DFT results

orthorhombic IrGe (Pnma) was studied in HSE06 hybrid DFT (remark: doubtful: it includes the strain energy of another functional's geometry), where its enthalpy of formation equals -0.5 eV per atom. In the lab, IrGe (Pnma) shows a formation enthalpy of -66.21 kJ/mol (direct synthesis calorimetry).
Cd4Se2STe (P1) (P1 order with 80% unlike pairs) was studied in GGA-PBEsol (remark: doubtful: it relaxed to a cell whose proportions differ from the given one's by over 8%), where its enthalpy of formation equals -0.5 eV per atom.
Within GGA-PBEsol, rhombohedral Ba₂MgB₂O₆ (R-3m) is found to have an enthalpy of formation of -2.9 eV per atom.
monoclinic InAl₄BAs₆ (Cm) was studied in r²SCAN+rVV10 (remark: doubtful: it includes the strain energy of another functional's geometry), where its enthalpy of formation equals -0.3 eV per atom.
orthorhombic Ga₄NP₂As (Pmm2) was studied in HSE06 hybrid DFT, where its enthalpy of formation equals -0.3 eV per atom.
Within LAK, rhombohedral ordered In₀.₅Al₀.₅As₀.₇₅Sb₀.₂₅ (R3m) (remark: doubtful: it includes the strain energy of another functional's geometry) is found to have an enthalpy of formation of -0.4 eV per atom.
Within PET-OMAD-S+D3(BJ) (machine-learned potential), trigonal Hg₃SSe₂ (P3m1) is found to have an enthalpy of formation of -0.2 eV per atom.
Within GGA-PBEsol, HgZn3S3Te (R3m) is found to have an enthalpy of formation of -0.5 eV per atom.
Within GGA-PBEsol, orthorhombic Mg₄La₂NdAg₄ (Immm) is found to have an enthalpy of formation of -0.2 eV per atom.
Within r2SCAN meta-GGA, tetragonal VSn₂ (I4/mcm) is found to have an enthalpy of formation of 0.0 eV per atom.
rhombohedral ordered GeSe₀.₆Te₀.₄ (R-3m) was studied in MS2 (remark: doubtful: it includes the strain energy of another functional's geometry), where its enthalpy of formation equals -0.1 eV per atom.
Within GGA-PBEsol, monoclinic ordered Ta₀.₅Nb₀.₅Co (P2₁/m) is found to have an enthalpy of formation of -0.2 eV per atom.
Within r2SCAN meta-GGA, orthorhombic NbCu₂ (Immm) is found to have an enthalpy of formation of 0.1 eV per atom.
rhombohedral Ga₃Al₄P₆Sb (R3m) was studied in r2SCAN meta-GGA, where its enthalpy of formation equals -0.6 eV per atom.
rhombohedral Pb₃BiO₆ (R-3) was studied in OFR2, where its enthalpy of formation equals -1.1 eV per atom.
Within DFT-LDA, orthorhombic NiTe₂ (nickel ditelluride) (Cmcm) (remark: doubtful: it includes the strain energy of another functional's geometry) is found to have an enthalpy of formation of -0.1 eV per atom. In the lab, NiTe2 (P-3m1) shows a formation enthalpy of -21 kcal/mol (298 K).
Within HSE06 hybrid DFT, cubic Co₄CuSe₈ (F-43m) (remark: doubtful: it includes the strain energy of another functional's geometry) is found to have an enthalpy of formation of -0.3 eV per atom.
Within HSE06 hybrid DFT, hexagonal ScInS₂ (P6₃/mmc) is found to have an enthalpy of formation of -1.5 eV per atom.
Within rSCAN, YPd2P2 (P4/nmm) (remark: doubtful: it includes the strain energy of another functional's geometry) is found to have an enthalpy of formation of -0.9 eV per atom.
monoclinic ordered GaSe₀.₂₅S₀.₇₅ (C2/m) (C2/m configuration, 44% heteroatomic pairs) was studied in BLYP (remark: doubtful: it includes the strain energy of another functional's geometry), where its enthalpy of formation equals -0.6 eV per atom.
Within PET-OMat-S (machine-learned potential), tetragonal ScTiRh₂ (P4/mmm) is found to have an enthalpy of formation of -0.9 eV per atom.
Within GGA-PBEsol, Ba2BiTaO6 (R-3) is found to have an enthalpy of formation of -2.7 eV per atom.
Within GGA-PBEsol, tetragonal LaMn₂GeSi (I4mm) (ferromagnetically ordered) is found to have an enthalpy of formation of -0.5 eV per atom.
Within r2SCAN meta-GGA, orthorhombic Mn₃Co₄Ge (Cmcm) is found to have an enthalpy of formation of -0.2 eV per atom.
hexagonal BaGe₂ (barium digermanide) (P6/mmm) was studied in rMS-RPBEl, where its enthalpy of formation equals -0.5 eV per atom.
trigonal KRhAu₃C₆N₆ (P312) was studied in vdW-DF2, where its enthalpy of formation equals 0.0 eV per atom.
rhombohedral Re₃TiS₄Te₄ (R3m) was studied in MACE-MPA-0 (machine-learned potential), where its enthalpy of formation equals -0.5 eV per atom.
MgV2Se4 (Fd-3m) was studied in GGA-PBEsol, where its enthalpy of formation equals -0.7 eV per atom.
RhSbSe4 (C2/m) was studied in r²SCAN+rVV10 (remark: doubtful: it includes the strain energy of another functional's geometry), where its enthalpy of formation equals -0.4 eV per atom.
Within GGA-PBEsol, orthorhombic FePt₂Mn (Pmmm) (remark: not the ground state) is found to have an enthalpy of formation of -0.2 eV per atom.
Within LAK, rhombohedral RaMoF₆ (R-3m) (remark: doubtful: it includes the strain energy of another functional's geometry) is found to have an enthalpy of formation of -3.4 eV per atom.
rhombohedral Hf₃VC₃N (R3m) was studied in SG4, where its enthalpy of formation equals -1.1 eV per atom.